{"compound": "VTeSe", "system": "freestanding sheet, bilayer, parallel stacking, Se over Te", "method": "PBE", "maximum local spin moment [μ_B]": 0.853}
{"compound": "WVSeSTe₂", "space_group": "P3m1", "system": "m/n superlattice, m = 2, n = 2", "method": "vdW-DF-C09", "formation enthalpy [eV atom⁻¹]": -0.47}
{"compound": "CoBr₂", "system": "freestanding sheet, 2L, θ = 180°, Br aligned over a deeper Br atom", "method": "LDA (VWN)", "maximum local spin moment [μ_B]": 2.405}
{"compound": "Li₂TaNbO₆", "space_group": "R3", "method": "r2SCAN", "calculated bandgap energy [eV]": 4.03}
{"compound": "ZrTaMo", "space_group": "Cmme", "system": "m/n superlattice, m = 2, n = 2", "method": "PBE", "formation enthalpy [eV atom⁻¹]": 0.05}
{"compound": "Cd₃ZnTe₂Se₂", "space_group": "Pm", "method": "PET-OMAD-S+D3(BJ) (machine-learned potential)", "formation enthalpy [eV atom⁻¹]": -0.38}
{"compound": "MoSTe", "space_group": "R3m", "method": "PET-OMat-S+D3(BJ) (machine-learned potential)", "G_VRH [GPa]": 35.45, "Young's modulus (Voigt–Reuss–Hill average) [GPa]": 91.08, "elastic constant C11 [GPa]": 188.8, "elastic constant C12 [GPa]": 46.32, "elastic constant C13 [GPa]": 27.10, "elastic constant C33 [GPa]": 95.83}
{"compound": "ZnAlPS", "space_group": "R3m", "method": "LDA", "calculated bandgap energy [eV]": 1.86}
{"compound": "cubic ScN", "method": "PBE", "bulk modulus B0 [GPa]": 199, "experimental value": "bulk modulus 221 GPa (powder, synchrotron XRD in a diamond anvil cell to 53.9 GPa)"}
{"compound": "Ti2Ta2Si3Ge", "space_group": "Pm", "method": "PBE", "cell volume per atom [Å³ per atom]": 15.9}
{"compound": "ordered AlSb₀.₅As₀.₅", "space_group": "P-4m2", "system": "m/n superlattice, m = 1, n = 1", "method": "HSE06@PBE", "calculated bandgap energy [eV]": 1.31}
{"compound": "NiPdAgSn", "space_group": "P4/mmm", "system": "m/n superlattice, m = 2, n = 2", "method": "PBEsol", "formation enthalpy [eV atom⁻¹]": -0.25}
{"compound": "TaSSe", "system": "freestanding sheet, bilayer, parallel stacking, Se over Ta", "method": "rev-vdW-DF2", "density of states N(E) averaged over approximately EF ± 0.2 eV [states/eV per atom]": 0.783, "interlayer binding energy of the bilayer [J m-2]": 0.413}
{"compound": "SnPtSSeTe₂", "space_group": "P3m1", "system": "m/n superlattice, m = 2, n = 2", "method": "PBE+D3(BJ)", "cell volume per atom [Å³ per atom]": 23.8}
{"compound": "ZrTiCr₂N₄", "space_group": "P4/mmm", "system": "m/n superlattice, m = 1, n = 1", "method": "PET-OMat-S (machine-learned potential)", "bulk modulus B0 [GPa]": 191}
{"compound": "ordered Cd₀.₂₅Mg₀.₇₅S", "space_group": "Cm", "method": "TPSS", "calculated bandgap energy [eV]": 2.80}
{"compound": "Bi₂S₃", "system": "freestanding sheet, bilayer, parallel stacking, S above subsurface S", "method": "HSE06@PBE", "valence band maximum below the vacuum level [eV]": 6.54}
{"compound": "MoTe₂", "system": "freestanding sheet", "method": "HSE06", "valence band maximum below the vacuum level [eV]": 5.22}
{"compound": "CuAgIn₂S₄", "space_group": "P-4m2", "system": "m/n superlattice, m = 2, n = 2", "method": "PBEsol", "formation enthalpy [eV atom⁻¹]": -0.47}
{"compound": "ordered In₀.₅Ga₀.₅Sb", "space_group": "P3m1", "system": "m/n superlattice, m = 2, n = 2", "method": "WC", "remark": "doubtful: it includes the strain energy of another functional's geometry", "formation enthalpy [eV atom⁻¹]": -0.07}
{"compound": "ordered InP₀.₅Sb₀.₅", "space_group": "P-4m2", "method": "HSE06", "calculated bandgap energy [eV]": 0.28}
{"compound": "GeSe₂", "system": "freestanding sheet", "method": "PBE", "remark": "doubtful: it includes the strain energy of another functional's geometry", "formation enthalpy [eV atom⁻¹]": -0.12}
{"compound": "SnS₂", "system": "freestanding sheet, 2L, θ = 180°, S aligned over a deeper S atom", "method": "HSE06", "valence band maximum below the vacuum level [eV]": 7.31}
{"compound": "Ge₂SnSiO₈", "space_group": "P1", "system": "m/n superlattice, m = 2, n = 2", "method": "PBEsol", "average nearest-neighbor distance around Sn (CN = 4) [Å]": 1.949}
{"compound": "LaYO₃", "space_group": "P3m1", "system": "m/n superlattice, m = 3, n = 3", "method": "PBEsol", "density ρ [g/cc]": 6.273, "average nearest-neighbor distance [Å]": 2.331, "a-axis lattice constant [Å]": 3.780, "c [Å]": 17.70, "average nearest-neighbor distance around La (CN = 7) [Å]": 2.480, "average nearest-neighbor distance around Y (CN = 7) [Å]": 2.392}
{"compound": "CeCuSn", "space_group": "P6₃/mmc", "method": "PBE", "net spin moment [Bohr magnetons per atom]": 0.32, "experimental value": "saturation moment per atom 0.3333 μB (in a saturating field, 5 K, VSM magnetisation at 80 kOe)"}
{"compound": "Cd2AsI", "system": "sheet, two layers, parallel, I over As", "method": "revPBE+D3(BJ)+SOC", "remark": "doubtful", "valence band maximum below the vacuum level [eV]": 3.90}
{"compound": "HfGeSi₄C₆", "space_group": "P3m1", "system": "m/n superlattice, m = 1, n = 1", "method": "PBEsol", "average electron effective mass [m₀]": 0.90}
{"compound": "GeSb₂Se₄", "system": "freestanding sheet, parallel-stacked bilayer, Se on top of Se", "method": "LDA", "remark": "doubtful", "work function [eV]": 4.61}
{"compound": "Zr₂TaTiSi₄", "space_group": "Pm", "system": "m/n superlattice, m = 2, n = 2", "method": "PBE", "remark": "doubtful: it includes the strain energy of another functional's geometry", "formation enthalpy [eV atom⁻¹]": -0.76}
{"compound": "InScSTe₂", "system": "freestanding sheet", "method": "PBE+D2", "remark": "doubtful", "valence band maximum below the vacuum level [eV]": 4.90}
{"compound": "PtPdTe₂SeS", "space_group": "Pm", "system": "m/n superlattice, m = 1, n = 1", "method": "PBE+D3(BJ)", "average nearest-neighbor distance around Se (CN = 3) [Å]": 2.608, "average nearest-neighbor distance around S (CN = 3) [Å]": 2.478}